- Ca2N (#166): PBEsol volume per atom 22.9 Å³ per atom; vs measured: volume = 24.02 Å³/atom (298 K, diffraction)
- CSi3 (#115): LDA volume per atom 14.3 Å³ per atom